Computed values

Compound; Space group; System; Functional; Result; measured
6H-SiC; P63mc; -; PBE+D3(BJ); volume 10 Å³/atom; volume = 10.36 Å³/atom (6-layer polytype, diffraction)
PbAl₂HfO₆; I-42m; -; DFT (PBEsol); hole mass (harmonic mean over directions) 0.740 m_e; -
CsFeBO₃; P2₁2₁2₁; -; PBE+U; calculated gap between filled and empty bands at the mesh's k-points, which can be wider than the band gap (0 if under 0.1 eV) 3.40 eV; -
Sn₂HfS₆; P-3m1; (0001) biaxial strain, ε_∥ = -3%, ε_⊥ = 0; HSE06@PBE; calculated smallest direct gap 2.389 eV; -